Computed values

TaCl4 (space group C2/m) by vdW-DF2 -> calculated minimum direct band gap 1.13 eV
KFeO₂ (space group No. 61) by r2SCAN+rVV10 -> calculated minimum direct band gap 2.74 eV
zircon-type YAsO₄ (space group No. 141), based on the r2SCAN crystal structure by QSGW -> calculated minimum direct band gap 8.56 eV
GaCl3 (space group C2/m) by r²SCAN -> calculated minimum direct band gap 4.82 eV
Ba₈Sn₄S₁₅ (space group No. 29) by PBE+D3 -> calculated minimum direct band gap 1.98 eV; vs lab value: band gap = 2.31 eV (orthorhombic)
Ca2Ge (space group Pnma), on the r2SCAN structure by G₀W₀@r2SCAN -> calculated minimum direct band gap 1.05 eV
cotunnite-type SnCl2 (space group Pnma), on the r2SCAN+rVV10 structure by TASK -> calculated minimum direct band gap 4.58 eV; vs lab value: band gap = 3.9 eV
orthorhombic CsPbBr₃ by HSE06, corrected for spin-orbit coupling -> calculated minimum direct band gap 1.57 eV
CsNbB₂O₆ (space group No. 31), based on the r2SCAN crystal structure by LC-ωPBE -> calculated minimum direct band gap 10.64 eV
K₂Ce(PO₄)₂ (space group No. 141) by r2SCAN+D4 -> calculated minimum direct band gap 1.84 eV; vs lab value: K2Ce(PO4)2 (P21/c): band gap = 2.46 eV (optical absorption)
Sr₂SnSe₅ (space group No. 18) by MS2 -> calculated minimum direct band gap 1.33 eV
KAg2PS4 (space group I-42m), on the r2SCAN structure by G₀W₀@r2SCAN -> calculated minimum direct band gap 3.21 eV
LiGaSe2 (space group Pna21) by HSE06+D3 -> calculated minimum direct band gap 3.39 eV; vs lab value: band gap = 3.34 eV (single crystal, 298 K)
KAg₂SbS₄ (space group No. 121) by HSE06 -> calculated minimum direct band gap 2.37 eV
CaV2O6 (space group C2/m) by AM05 (remark: it relaxed far from the starting structure) -> calculated minimum direct band gap 2.86 eV
Cs₂HgSn₃Se₈ (space group No. 19) by r2SCANh -> calculated minimum direct band gap 2.13 eV; vs lab value: band gap = 1.96 eV (orthorhombic)
SrMgSnSe₄ (space group No. 43), at the r2SCAN+rVV10 geometry by HISS -> calculated minimum direct band gap 3.26 eV
CuSiO₃·H₂O (space group No. 148) by HSEsol -> calculated minimum direct band gap 4.25 eV; vs lab value: band gap = 3.8 eV (rhombohedral dioptase, hexahydrate, powder, 300 K, UV-VIS reflectance)
HgCl (space group No. 139), at the r2SCAN+rVV10 geometry by QSGW with the vertex -> calculated minimum direct band gap 4.47 eV
orthorhombic Cd₂SnO₄ by r2SCAN+D4 -> calculated minimum direct band gap 1.18 eV
cubic SrCl₂ by r2SCANh -> calculated minimum direct band gap 6.73 eV; vs lab value: band gap = 7.5 eV
SrSeO4 (space group P21/c), on the r2SCAN structure by PBEsol-1/2 -> calculated minimum direct band gap 5.53 eV
Li₂WO₃(TeO₃) (space group No. 14) by HSE06 -> calculated minimum direct band gap 4.90 eV
KPb₂Cl₅ (space group No. 14), at the r2SCAN+rVV10 geometry by r2SCANh (remark: it relaxed far from the starting structure) -> calculated minimum direct band gap 4.80 eV; vs lab value: band gap = 4.79 eV (monoclinic)